* cesium hydrosulfide (CsSH) [I4/m]: HSE06 calculated band gap 4.56 eV
* NH4Na2I3 [Cm]: r2SCAN+rVV10 wavenumber of the softest optical phonon 36 1/cm, wavenumber of the highest vibrational mode at the Brillouin zone center with TO–LO splitting 3495 1/cm, ν(Na) for oscillation in unison with its own images 116 1/cm
* mercurous tungstate (Hg2WO4) [P2/c]: r2SCAN+rVV10 calculated band gap 2.17 eV
* La2Sr2Sb3 [Fdd2]: r²SCAN volumetric mass density 5.66 g/cc, E_hull (compound itself excluded from the hull) 27 meV per atom, energy of cohesion 4.06 eV per atom, N(E_F) 0.68 per eV per atom
* Zn3La4Sb8 [P-4m2]: r2SCAN+rVV10 volumetric mass density 7.01 g/cc, E_hull (compound itself excluded from the hull) 31 meV per atom, energy of cohesion 3.81 eV per atom, N(E_F) 0.23 per eV per atom
* Ga2Pd3Ra [P6/mmm]: r²SCAN ΔH_f -0.70 eV per atom
* PdNaSe [P4/nmm]: r²SCAN volumetric mass density 5.73 g/cc, energy of cohesion 3.17 eV per atom, N(E_F) 0.971 per eV per atom
* Pt4VMg3 [I4/mmm]: r²SCAN volumetric mass density 12.17 g/cc, E_hull (compound itself excluded from the hull) 110 meV per atom, energy of cohesion 4.81 eV per atom, N(E_F) 0.49 per eV per atom
* CsZnSiTe3 [C2/m]: PBEsol ΔH_f -0.48 eV per atom
* Th5Cu2As2O8 [I4/mmm]: HSE06 calculated band gap 0.38 eV
* Ta2Se [P4/nmm]: r2SCAN+rVV10 net magnetic moment μ 0.00 μ_B/atom
* Ga2ScCl4F [P4/mmm]: r2SCAN+rVV10 with independent particles and HSE06's gap, at long wavelengths long-wavelength birefringence in the independent-particle approximation 0.035, index of refraction n(λ → ∞) at the independent-particle level 2.01
* CdTiB2O6 [P312]: r²SCAN V/N 10.2 A^3/atom
* Y3AsS2 [Immm]: r²SCAN lowest plasma energy ħω_p over all polarisations 5.39 eV, solar absorptance of a flat surface 39 %, visible light transmittance of a film 200 nm thick 7 %
* Cd5Zr2S4Cl10 [P-3m1]: r²SCAN effective mass of electrons 0.95 m_e
* cubic boron arsenide: DD-r2SCANH with spin-orbit coupling DD-r2SCANH minimum direct gap minus fundamental gap 2.01 eV
* Hf2SnC MAX phase [P63/mmc], wavelength: 800, thickness: 10: PBEsol lowest plasma energy ħω_p over all polarisations 3.96 eV, ω_p,mid/ω_p,max (principal values) 1, spectral reflectance at 800 nm 50 %, Q_LSP (−ε′/ε″) at 800 nm 0.00, L* 75, a* -1
* BiKO2 [C2/c]: rev-vdW-DF2 V/N 18.9 A^3/atom [experiment: volume 18.92 Å³/atom (diffraction)]
* CaPbF6 [R-3]: r²SCAN volumetric mass density 4.42 g/cc, E_hull (compound itself excluded from the hull) 2 meV per atom, energy of cohesion 4.18 eV per atom
* silver cadmium iodide (Ag2CdI4) [I-42m]: r2SCAN+rVV10 (remark: without LO-TO splitting) highest Γ-point phonon frequency 145 1/cm
* IrTlCs2Br6 [Fm-3m]: PBEsol ΔH_f -1.00 eV per atom
* potassium dichromate (K2Cr2O7) [Cm]: HSE06 calculated band gap 3.99 eV
* Rh2BeH2 [P4/mmm]: PBEsol, harmonic PBEsol average force constant of hydrogen 55 N/m
* NaAuO2 [C2/m]: HSE06 ΔH_f -0.72 eV per atom